HSE06@PBE gives aluminum niobium oxide (AlNbO₄) [Cmmm] a calculated band gap of 3.4 eV.
DFT (PBEsol) predicts that lithium silver gold fluoride (Li₃AgAuF₅) [Imm2] has a calculated band gap of 0.0 eV.
B3LYP gives the (001) α-cristobalite-like CO₂ surface (8.5 Å film) a calculated band gap of 8.0 eV.
DFT (PBEsol) predicts that the Nb-Co-Sn-Pb compound Nb₄Co₄Sn₃Pb [P-43m] has a calculated band gap of 1.0 eV.
PBE0@PBE gives the (110) ordered Mg₀.₅Cd₀.₅Te surface [I-42d] (4.6 Å film) a calculated band gap of 3.8 eV.
DFT (PBE) gives the (100) facet of palladium nickel germanide (PdNiGe) [P4/nmm] (9.0 Å film) a calculated band gap of 0.0 eV.
PBE0@PBE gives an atomically thin sheet of BiSb₃Se₃Te₃ [Cm] (1 layer) a calculated band gap of 1.6 eV.
DFT (r2SCAN) gives PtSe₂Te₂Ti [Cm] a calculated band gap of 0.0 eV.
DFT-LDA gives an atomically thin sheet of B₂NP a calculated band gap of 1.6 eV.
HSE03 gives the (001) Si-III surface (13.3 Å film, hydrogen-capped) a calculated band gap of 0.5 eV. Measurements on bulk Si (Ia-3) find a band gap of 0.03 eV (far-infrared transmission).
GLLB-SC gives the (010) ordered Sn₀.₅Ge₀.₅Te surface [Cm] (4.3 Å film) a calculated band gap of 1.2 eV.
PBE0+D3(BJ)-ATM gives the (11-20) facet of scandium cadmium indium oxide (ScCdInO₄) [R3m] (6.8 Å film) a calculated band gap of 3.9 eV.
HSE06@PBE gives the (11-20) ordered PbS₀.₅Te₀.₅ surface [P3m1] (4.3 Å film) a calculated band gap of 1.6 eV.
HSE06@PBE gives ordered CdS₀.₈Se₀.₂ [Imm2] a calculated band gap of 1.7 eV.
r2SCAN+rVV10 predicts that an atomically thin sheet of alpha-O₅V₂ [Pmmn] (2 layers) has a calculated band gap of 2.3 eV. When bulk O5V2 (orthorhombic Pmmn) is measured, the optical gap is 2.08 eV (powder, 300 K, UV-vis diffuse reflectance).
PBE+D3(BJ) predicts that ordered Ge₀.₅Si₀.₅O₂ [Pmn2₁] has a calculated band gap of 2.7 eV.
HSEsol gives a sheet of SnPtS2Se2 a calculated band gap of 1.5 eV.
RPBE gives the (110) surface of LiAgCl2 [P4/mmm] (10.7 Å film) a calculated band gap of 1.6 eV.
DFT (r2SCAN) gives the (010) orthorhombic GeNi surface [Pnma] (8.6 Å film) a calculated band gap of 0.0 eV.
DFT (PBEsol) predicts that niobium tantalum silicide (NbTa₂Si₆) [C222] has a calculated band gap of 0.0 eV.
PW91 gives the (110) surface of EuZn3 [Fm-3m] (7.0 Å film) a calculated band gap of 0.0 eV.
DFT-LDA predicts that the (010) surface of PdSn [Pnma] (8.0 Å film) has a calculated band gap of 0.0 eV. As measured, bulk PdSn (B31, Pnma) has a band gap of 0 eV (a metal, no gap).
DFT (PBEsol) predicts that a (110) film of HfSi2 (about 11 Å thick) has a calculated band gap of 0.0 eV.
WC gives yttrium cobalt silver antimonide (Y₂CoAgSb₂) [R3m] a calculated band gap of 0.5 eV.